Simulation summary

- tin(II) fluoride (SnF2) (space group C2/c): DFT-HSE06 calculated band gap 4.2 eV
- AgSiAs (space group R3m): r2SCAN with independent particles and r2SCAN's gap, where absorption reaches 1 per μm (remark: by direct transitions alone, 0.51 eV above the indirect gap) absorption onset (α = 1 μm⁻¹) 1.49 eV
- Sb2AsS2 (space group C2/m): r2SCAN+D4 net spin moment 0.0 μ_B/atom
- Na2CuSbCl6 (space group R3): DFT-HSE06 calculated band gap 3.6 eV
- lead diiodide (PbI2) (space group Pmma): r2SCAN+rVV10 ρ_calc 5.95 g/cm³, energy above the lowest-energy combination of other phases 25 meV atom⁻¹, cohesion energy 2.71 eV/atom [observed: PbI2 (P-3m1): density 6.16 g/cm³ (specific gravity), cohesive energy 139.7 kcal/mol]
- RbCuO (space group I4/mmm): r2SCAN+rVV10 V/N 21 Å^3/atom [observed: volume 22.04 Å³/atom (diffraction)]
- HgPb2 (space group I4/mmm): isotropic Eliashberg theory in PBEsol isotropic Migdal–Eliashberg critical temperature 3.3 K
- Tl2SrO2 (space group R-3m): DFT-r2SCAN V/N 21 Å^3/atom
- CsNbMoO6 (space group Ima2): DFT-HSE06 calculated band gap 4.2 eV
- B8 magnesium telluride: r2SCAN+rVV10 lowest zone-center optical phonon frequency 95 cm^-1, highest zone-centre phonon wavenumber with the longitudinal-optical (LO) correction 311 cm^-1
- YNb3S6 (space group R32), temperature: 300: Boltzmann equation in PET-MAD, on a structure that the potential relaxed and DFT didn't MLIP-BTE ⟨κ_lat⟩ at room temperature 10.79 W/(m·K), κ_L along the highest-κ_L direction (BTE, MLIP, 300 K) 13.36 W/(m·K), LTC in the most thermally resistive direction at room temperature from the phonon Boltzmann equation with MLIP force constants 5.64 W/(m·K), lattice thermal conductivity anisotropy ratio κ_max/κ_min at room temperature (BTE, machine-learned potential) 2.37, mean phonon thermal conductivity κ_ph at room temperature for isotopically pure material (Boltzmann transport, machine-learned force field) 10.87 W/(m·K), average fractional linewidth Γ/ω at room temperature from the phonon BTE with an ML potential 0.5 %
- cesium hexachloropalladate(IV) (Cs2PdCl6) (space group P-3m1): DFT-HSE06 calculated direct band gap 2.59 eV
- CsHfF5 (space group Amm2): DFT-r2SCAN ΔH_f -3.7 eV/atom
- CaNb2O4 (space group Pbcm): Slack's formula on r2SCAN's elastic constants lattice thermal conductivity at room temperature from the Slack model 7.1 W/(m·K)
- NaCa2 (space group I4/mmm): DFT-PBEsol V/N 39 Å^3/atom
- Sn2OF2 (space group P21/m): DFT-HSE06 calculated band gap 3.2 eV
- LaPaN2Se (space group Amm2): r2SCAN+rVV10 calculated band gap 2.1 eV
- Tl2SnGeI6 (space group R3): HSE06 with spin-orbit coupling HSE06+SOC band gap 1.12 eV, VBM spin splitting (HSE06) 7 meV, VBM Rashba splitting coefficient calculated with HSE06 0.45 eV Å, HSE06 share of the spin texture along one axis near the VBM 50 %, overall single-axis fraction of the VBM spin texture (HSE06) 50 %, conduction-band Δ_SO (HSE06+SOC) 0.346 eV
- potassium calcium chloride (KCaCl3) (space group Pm-3m): DFT-HSE06 calculated direct band gap 6.35 eV, ρ_calc 1.98 g/cm³, energy above the lowest-energy combination of other phases 49 meV atom⁻¹ [observed: KCaCl3 (chlorocalcite, Pnma): density 2.155 g/cm³ (calculated from unit cell, X-ray)]
- Li7NbO4F4 (space group Fmm2): DFT-r2SCAN V/N 8 Å^3/atom
- Na3CuGeS4 (space group C2): rev-vdW-DF2 ρ_calc 2.74 g/cm³
- RaSr2Ca (space group P4/mmm): DFT-r2SCAN net spin moment 0.0 μ_B/atom
- Ba2TiPoO6 (space group Fm-3m): r2SCAN, averaged at 300 K average effective mass of holes 0.43 m_e
- CaPd2Au3 (space group P6/mmm): DFT-r2SCAN highest Γ-point phonon frequency without LO–TO splitting 211 cm^-1, minimum optical vibrational frequency 28 cm^-1, in-phase vibration frequency of Ca and its periodic replicas 102 cm^-1
- HfN (space group P63/mmc): DFT-r2SCAN ρ_calc 13.55 g/cm³, cohesion energy 7.34 eV/atom, electronic DOS g(E_F) 0.167 per eV per atom [observed: HfN (NaCl type, Fm-3m): cohesive energy 7.99 eV per atom; HfN (cubic, Fm-3m): density 13.84 g/cm³ (theoretical)]
- LiCuSb (space group F-43m): DFT-r2SCAN minimum over directions of the r2SCAN phonon-limited resistivity ρ at room temperature 8.20 uOhm cm, ρ_max/ρ_min over crystal directions in r2SCAN 1, electrical resistivity due to phonon scattering at 77 K, calculated with Ziman's formula and the r2SCAN functional 1.28 uOhm cm, temperature coefficient of the phonon-limited resistivity at room temperature in r2SCAN 0.367 % per K, Drude relaxation time at room temperature (r2SCAN) 13.4 fs, Drude plasma frequency calculated with r2SCAN 6.68 eV
- MgSc2O4 (space group R3m): DFT-r2SCAN (remark: without LO-TO splitting) highest-frequency Γ mode without LO–TO splitting 681 cm^-1
- ZnAl2Se4 (space group Fd-3m): DFT-r2SCAN smallest direct gap of the r2SCAN band structure underlying the model 2.19 eV [observed: ZnAl2Se4 (I-4): band gap 3.52 eV (at 13 K, by optical spectroscopy, on a single crystal)]
- PbPdS (space group P213): r2SCAN+rVV10 ρ_calc 9.38 g/cm³, cohesion energy 3.99 eV/atom, electronic DOS g(E_F) 0.212 per eV per atom
- MoNiB2(101) slab (space group Pnma), no spin: DFT-r2SCAN electron work function 4.6 eV
- CsHgCl3 (space group I4/mmm): r2SCAN+rVV10 net spin moment 0.0 μ_B/atom
- MgCdO2 (space group Pna21): DFT-HSE06 calculated band gap 2.9 eV